Calculated properties

CdTeMoO6, sheet
functional: DFT-PBE
ionisation energy: 7.77 eV

Bi2Ca4O in I4/mmm
functional: DFT-PBEsol
remark: doubtful
ε∞ (isotropic average): 11.69
directionally averaged long-wavelength refractive index: 3.419

O2Te in P43212
functional: DFT-PBE
remark: without LO-TO splitting
highest phonon wavenumber at q = 0 (without LO–TO splitting): 727 1/cm
observed: highest zone-centre phonon = 786 cm⁻¹ (at 85 K, by Raman scattering, on a single crystal)

ZrSc5N6 in C2/m
functional: DFT-PBE
average distance from the Sc site to its 6 nearest neighbors: 2.267 Å

Hf2N5Ti3 in R-3m, (0001) biaxial strain, ε = -1%
functional: DFT-PBE
calculated band-gap energy: 0.00 eV

S4WZr, two-dimensional (2D) nanosheet
functional: DFT (r2SCAN)
electron work function: 6.22 eV

Ga2NiSe4 in I-42m
functional: DFT-PBE
cell volume per atom: 24.3 Å³ per atom

HfSSe in P3m1
functional: PBE+D3(BJ)
lowest Γ-point phonon frequency excluding acoustic modes (imaginary reported as negative): 109.0 1/cm

PtRu9 in P-6m2, -1.5% biaxial strain in (10-10), no Poisson relaxation
functional: DFT-PBEsol
electronic density of states near the Fermi level (within about 0.2 eV): 0.816 states/eV per atom
energy relative to the unstrained structure: 16.21 meV/atom
average in-plane stress (σxx + σyy)/2 (tensile > 0): -13.40 GPa

HfO4V in I-4m2, antiferromagnetic order between adjacent (101) planes
functional: DFT-PBEsol
cell volume per atom: 12.4 Å³ per atom

AlGaN2 in P3m1, (0001) biaxial strain, ε = -2.4%
functional: DFT-PBE
relative change in the (0001) interplanar spacing: 1.121 %

Ca2P in R-3m, (0001) biaxial strain, ε = -1.5%
functional: r²SCAN+D3(BJ)
cell parameter a: 4.134 Å
cell length c: 20.36 Å
ρ: 1.837 g cm⁻³
avg. NN distance rNN: 2.803 Å
smallest first-neighbour distance of phosphorus: 2.803 Å
maximum distance from P to its first-shell neighbors: 2.803 Å

GeSiSn2 in P3m1, at a pressure of 4.5 GPa
functional: hybrid DFT (HSE06)
calculated band-gap energy: 0.42 eV

α-PbO2-type O2Sn in Pbcn
functional: DFT-PBEsol
cell volume per atom: 11.9 Å³ per atom
observed: O2Sn (P42/mnm): volume = 11.97 Å³/atom (diffraction)

antiperovskite Ca3OPb
functional: PBE0
calculated min. direct gap: 0.823 eV

CdHg2Se3 in P3m1
functional: DFT-PBEsol
cell volume per atom: 28.8 Å³ per atom